Computed values

- CoF2 (P42/mnm): r2SCAN+U, at 300 K with vibrations atomic volume 12 Å³/atom; vs lab value: volume 11.68 Å³/atom (293 K, diffraction)
- hematite (Fe2O3): revPBE atomic volume 10 Å³/atom; vs lab value: volume 10.04 Å³/atom (diffraction)
- CsGeI3 (R3m): BEEF-vdW atomic volume 49 Å³/atom; vs lab value: volume 42.79 Å³/atom (293 K, diffraction)
- B2 ScPd: vdW-DF2 atomic volume 19 Å³/atom; vs lab value: volume 17.69 Å³/atom (diffraction)
- Tm2ZnS4 (Pnma): AM05 atomic volume 23 Å³/atom; vs lab value: volume 23.21 Å³/atom (diffraction)
- Ba4Ru3O10 (Cmce): RPBE atomic volume 16 Å³/atom
- rock-salt MnS: revTPSS atomic volume 17 Å³/atom; vs lab value: volume 17.82 Å³/atom (diffraction)
- double perovskite Ba2CoWO6: HSEsol atomic volume 13 Å³/atom; vs lab value: volume 13.33 Å³/atom (diffraction)
- C15 HoRh2: PET-OMat (a learned potential that was trained on PBE), at its own relaxed structure and not DFT's atomic volume 18 Å³/atom; vs lab value: volume 17.06 Å³/atom (diffraction)
- CsVO3 (Pbcm): BLYP (remark: it relaxed far from the starting structure) atomic volume 25 Å³/atom; vs lab value: volume 19.11 Å³/atom (diffraction)
- Ag4V2O7 (Pbca): DFT (PBE) (remark: it relaxed far from the starting structure) atomic volume 16 Å³/atom
- BaHo2CuO5 (Pnma): DFT-LDA atomic volume 13 Å³/atom; vs lab value: volume 13.67 Å³/atom (diffraction)
- reedmergnerite (NaSi3BO8): r2SCAN+D4 atomic volume 11 Å³/atom; vs lab value: volume 11.33 Å³/atom (diffraction)
- C14 HfMn2 (P63/mmc): optB88-vdW atomic volume 14 Å³/atom; vs lab value: volume 14.79 Å³/atom (diffraction)
- Th3P4-type La3Te4: SCAN atomic volume 33 Å³/atom; vs lab value: volume 31.79 Å³/atom (diffraction)
- cubic KCoF3: MS2 atomic volume 13 Å³/atom; vs lab value: volume 13.49 Å³/atom (diffraction)